Computed values

According to r²SCAN+rVV10, Eu2BiO4Cl in P4mm, No. 99 has a ΔEf of -2.6 eV/atom. According to DD-RSH-CAM with spin-orbit coupling, ZnS2O7 in P21 has a theoretical minimum direct energy gap less the fundamental gap with the dielectric-dependent range-separated hybrid DD-RSH-CAM of 0.00 eV. At the DFT (PBE) level, cubic perovskite MgCoH3 shows a magnetic moment per atom of 0.0 μB/atom. At the r2SCAN meta-GGA level, La3Zn11 in Immm, No. 71 shows a density of 6.99 g/cc, a decomposition energy ΔEd (compound minus competing phases) of 24 meV atom⁻¹, an E_coh of 2.35 eV/atom and a density of states at the Fermi energy of 0.49 per eV per atom. According to r²SCAN+U, KLaBiFeO6 in C2/m, No. 12 has a V/N of 13 Å3/atom. At the r2SCAN meta-GGA level, CaCu3Sn4O12 in Im-3, No. 204 shows a magnetic moment per atom of 0.1 μB/atom. According to HSEsol, CdTe has a V/N of 34 Å3/atom. Measurements on it find a volume of 34.01 Å³/atom (diffraction). At the r²SCAN+D4 level, SiI2ClF5 in P1 shows a density of 3.28 g/cc. According to HSE06 hybrid DFT, CsLiSn2 in Fd-3m, No. 227 has a theoretical band-gap energy of 0.7 eV. According to r2SCAN meta-GGA, WRuB in Pmma, No. 51 has a ΔEf of -0.2 eV/atom. At the r²SCAN+rVV10 level, VO2(OH) in P212121 shows a binding energy Eb between chains of 425 meV/Å and an interchain Eb (no vdW correction) of 301 meV/Å. At the r2SCAN meta-GGA level, rock-salt NaCl in Fm-3m shows a ΔEf of -2.1 eV/atom. In experiments on it, the formation enthalpy is -411.15 kJ/mol, or -2.1307 eV/atom (halite, 298 K). At the BEEF-vdW level, LiOsO4 in C2/m, No. 12 (compare: mixture) (remark: relaxed again to a volume 10% larger than its try's) shows a DFT formation energy E_form (BEEF-vdW) of -1.243 eV/atom, a formation energy uncertainty from the BEEF-vdW ensemble of 0.223 eV/atom, an uncertainty in the energy above the competing-phase mixture of 25 meV atom⁻¹ and an ensemble probability of stability against decomposition into its competing phases of 0.0 %. According to r2SCAN meta-GGA, MnOs in Pm-3m, No. 221 (spin-paired calculation) has a ΔEf of 0.6 eV/atom. At the BEEF-vdW level, cubic Laves phase LaAl2 in Fd-3m, No. 227 shows a V/N of 22 Å3/atom. At the r2SCAN meta-GGA level, RbCr2PS in I4mm, No. 107 shows a highest magnetic moment on any atom of 2.91 Bohr magnetons, a saturation magnetisation μ_0M_s of 0.00 T, an abs(P(EF)) of 0.0 % and an energy advantage of parallel spin alignment over the best alternative arrangement of -123 meV per magnetic atom. At the r²SCAN+D4 level, H2IBrO2 in P-1, No. 2 shows a ΔEf of -0.3 eV/atom. At the r2SCAN meta-GGA level, KSiBO4 in P31c, No. 159 shows a density of 2.89 g/cc, a decomposition energy ΔEd (compound minus competing phases) of 25 meV atom⁻¹ and an E_coh of 6.01 eV/atom. According to r²SCAN+U, Ag2CrF6 in P1 has a density of 4.94 g/cc and a decomposition energy ΔEd (compound minus competing phases) of 37 meV atom⁻¹. According to r2SCAN meta-GGA, half-Heusler LiMgBi in F-43m has a ΔEf of -0.5 eV/atom. According to r²SCAN+rVV10, Li3CuS2 in Ibam, No. 72 has a V/N of 16 Å3/atom. At the r²SCAN+rVV10 level, K3Cd2Bi3 in Cmcm, No. 63 shows a V/N of 34 Å3/atom. At the r²SCAN+U level, Co2B2O5 in P-1, No. 2 shows a density of 4.16 g/cc and a decomposition energy ΔEd (compound minus competing phases) of 24 meV atom⁻¹. According to r²SCAN+rVV10, ScNi2B2 in I4/mmm (remark: the magnetic order is undecided) has a magnetic moment per atom of 0.1 μB/atom.